C4H12Cl4S2Sn (P21/c): calculated and measured properties

Volume
- calculated, r2SCAN+rVV10: 13.13 Å³/atom
- measured: 13.74 Å³/atom (173 K, diffraction)